PET-MAD-S 1.6 (machine-learned potential) predicts that orthorhombic In2Al2PAs3 [#25] has a volume of 24.9 Å^3/atom. optB88-vdW predicts that rhombohedral B2NP [#160] has a volume of 8.9 Å^3/atom. SevenNet-0+D3(BJ) (machine-learned potential) gives monoclinic Cd3In2GeO8 [#8] (-1% biaxial strain in the (001) plane) a volume of 13.8 Å^3/atom. DFT (LDA) predicts that tetragonal BaCaHf2O6 [#99] (P4mm order with 33% unlike pairs) has a volume of 13.6 Å^3/atom. MACE-MPA-0 (machine-learned potential) gives Mg2HgIn2Si [Pm] a volume of 23.0 Å^3/atom. DFT-PBEsol predicts that tetragonal Mn2PdZn [#123] has a volume of 13.7 Å^3/atom. DFT-PBEsol gives NiAs-type niobium monosulfide [#194] a volume of 15.1 Å^3/atom. Experiment gives NbS (P63/mmc) a volume of 15.42 Å³/atom (diffraction). rev-vdW-DF2 predicts that GeGa2Te4 [R-3m] (+2.4% biaxial strain in the (0001) plane) has a volume of 27.3 Å^3/atom. MACE-MPA-0 (machine-learned potential) gives zinc-blende CdSe [F-43m] a volume of 30.3 Å^3/atom. In the lab, CdSe (P63mc) shows a volume of 28.05 Å³/atom (diffraction). PW91 predicts that AlBN2 [Cm] (+1% biaxial strain in the (001) plane) has a volume of 9.1 Å^3/atom. MACE-MPA-0 (machine-learned potential) predicts that cubic LiTi2Se4 [#227] has a volume of 22.1 Å^3/atom. r²SCAN+D3(BJ) gives trigonal TlGaSeTe [#164] a volume of 30.3 Å^3/atom.